Calculated properties

compound & space group & case & theory & remark & result & measured \\
\hline
manganese(III) sulfide & R$\bar{3}$c & - & DFT-r2SCAN & doubtful: it includes the strain energy of another functional's geometry & formation energy per atom -0.73 eV atom⁻¹ & - \\
Sr$_2$MgO$_2$I$_2$ & C2/m & - & DFT-r2SCAN & - & arithmetic mean of the Voigt and Reuss shear moduli 16.02 GPa; VRH-averaged elastic modulus E 41.38 GPa; ν$_{VRH}$ 0.292; longitudinal acoustic velocity (polycrystalline average) 3.444 km/s; polycrystalline shear wave velocity 1.867 km/s & - \\
LaY$_3$Ag$_4$O$_4$ & I4mm & +1% (100) biaxial strain & MACE-MPA-0 (machine-learned potential) & - & strain energy per atom 1.775 meV atom⁻¹; mean biaxial stress (tension positive) 1.434 GPa & - \\
VCo$_3$ & I4/mmm & - & DFT-r2SCAN & doubtful & formation energy per atom -0.05 eV atom⁻¹ & - \\
niobium ditelluride & P6$_3$/mmc & -1% (0001) biaxial strain & HSE06+D3(BJ) & - & calculated VBM–CBM gap 0.00 eV & unstrained NbTe2 (C2/m): band gap 0 eV (a metal, no gap) \\
TiZnIn & P6$_3$/mmc & - & DFT-PBEsol & - & incompressibility 107 GPa & - \\
Cu$_4$AgAl$_5$ & P4/mmm & - & PET-OMat-S (machine-learned potential) & without LO-TO splitting & top zone-centre optical mode 265 1/cm & - \\
Cd2SnGeP2Sb2 & C2 & - & PET-OMat-S (machine-learned potential) & - & incompressibility 44 GPa & - \\
TaVNi$_4$ & Pmmn & - & DFT-r2SCAN & - & density of states N(E) averaged over approximately E$_F$ ± 0.4 eV 0.561 states/eV per atom & - \\
ordered ZnS$_{0.25}$Se$_{0.75}$ & Amm2 & uniaxial ε_[010] = -1.5%, ε$_⊥$ = 0 & LMBJ & - & average electron effective mass 0.22 m_0 & - \\
Rb$_2$K$_2$ZnP$_2$ & R$\bar{3}$m & ε_[1$\bar{1}$00] = +3.6%, uniaxial & PET-OMat-S (machine-learned potential) & - & mean atomic volume 37.9 A^3/atom & - \\
NiS2 & P-3m1 & - & DFT (LDA) & doubtful: it relaxed to a cell whose proportions differ from the given one's by over 8% & incompressibility 92 GPa & NiS2 (vaesite, Pa-3): bulk modulus 109 GPa (linear P-V fit to 4 GPa, static compression) \\
ordered Bi₂Se₀.₅S₀.₅Te₂ & No. 6 & - & HSE06+D3 & - & cell length a 7.390 angstrom; unit-cell edge length b 4.277 angstrom; c-axis length 10.51 angstrom; crystal density 7.455 g/cm³; average distance from each atom to its closest neighbor 2.920 angstrom & - \\
Mg$_3$HfTi$_2$Cu$_6$ & Cmmm & - & DFT-PBEsol & - & density of states N(E) averaged over approximately E$_F$ ± 0.4 eV 0.666 states/eV per atom; spin polarization around the Fermi energy 8.27 %; maximum local spin moment 0.333 Bohr magnetons & - \\
Ta$_8$N & P4$_2$/mnm & - & optB86b-vdW & doubtful: it includes the strain energy of another functional's geometry & formation energy per atom -0.33 eV atom⁻¹ & - \\
LiC$_{12}$ & - & sheet & GFN1-xTB (tight binding) & - & density of states N(E) averaged over approximately E$_F$ ± 0.2 eV 0.116 states/eV per atom & - \\
Fe2CoPt8 & C2/m & - & DFT-PBEsol & - & mean atomic volume 14.1 A^3/atom & - \\
NiSb$_2$Se$_6$ & C2/m & - & DFT-r2SCAN & doubtful: it includes the strain energy of another functional's geometry & formation energy per atom -0.09 eV atom⁻¹ & - \\
NaHg$_2$GaS$_4$ & I$\bar{4}$2m & +2.25% (001) biaxial strain & DFT-PBEsol & - & hole conductivity effective mass (directional harmonic mean) 0.293 m_0; strain energy per atom 2.759 meV atom⁻¹; mean biaxial stress (tension positive) 0.824 GPa & - \\
Ag$_7$In & Pmmm & in the unit cell of Ag$_7$Al & DFT-PBEsol & - & calculated VBM–CBM gap 0.00 eV & - \\
S & P3221 & at 1.5 GPa & HSE06+D3 & - & mean atomic volume 23.1 A^3/atom & S (Fddd) at ambient pressure: volume 25.76 Å³/atom (298 K, diffraction) \\
La$_2$AsSe & Fmmm & - & DFT (LDA) & doubtful: it includes the strain energy of another functional's geometry & energy relative to the Pmmn ordering -1.972 meV atom⁻¹ & - \\
krypton & P6$_3$/mmc & - & MVS & - & E$_{onset}$ (α = 10 μm⁻¹) 9.623 eV; R(589 nm) 2.136 %; index of refraction at 589 nm 1.342; imaginary refractive index (589 nm) 0.000; index of refraction at 193 nm 1.412; imaginary refractive index (193 nm) 0.000 & Kr (solid, Fm-3m): refractive index 1.346 (at 546.1 nm, solid at the triple point) \\
Na$_2$Mn$_3$Cl$_8$ & R$\bar{3}$m & ↑↑ spin arrangement & DFT-r2SCAN & - & magnetic moment per atom 1.15 Bohr magnetons per atom & - \\
orthorhombic TiZnCu$_{2}$S$_{2}$Se$_{2}$ & Fmm2, No. 42 & - & DFT-r2SCAN & - & average electron effective mass 1.17 m_0 & - \\
ordered Si$_{2.5}$Sn$_{1.5}$C & Cm & - & MACE-MPA-0 (machine-learned potential) & - & mean atomic volume 18.8 A^3/atom & - \\
Hf$_3$Zr$_2$In$_3$ & Immm & - & DFT-PBEsol & - & incompressibility 109 GPa & - \\
Ag2ZnSiTe4 & I-4 & - & DFT-r2SCAN & - & average electron effective mass 0.12 m_0 & - \\
Mn$_2$Pt$_2$Ni$_5$ & C2/m & - & MACE-MPA-0 (machine-learned potential) & - & arithmetic mean of the Voigt and Reuss shear moduli 70.38 GPa; VRH-averaged elastic modulus E 185.4 GPa; ν$_{VRH}$ 0.317; longitudinal acoustic velocity (polycrystalline average) 4.777 km/s; polycrystalline shear wave velocity 2.474 km/s; Debye temperature derived from elastic moduli 353.1 K & - \\
V$_2$PdAuS$_4$ & P312 & ε_[0001] = -0.5%, uniaxial & DFT-r2SCAN & - & density of states N(E) averaged over approximately E$_F$ ± 0.4 eV 0.460 states/eV per atom; strain energy per atom 0.447 meV atom⁻¹; stress along the uniaxial loading direction (positive for tension) -1.873 GPa & - \\
MnRhAgSn & F$\bar{4}$3m & - & MACE-MPA-0 (machine-learned potential) & - & formation energy per atom -0.11 eV atom⁻¹ & - \\
Mn2HfTeO8 & Cmmm & spins ferromagnetic & DFT-r2SCAN & doubtful: it relaxed to a cell whose proportions differ from the given one's by over 8% & maximum local spin moment 3.754 Bohr magnetons & - \\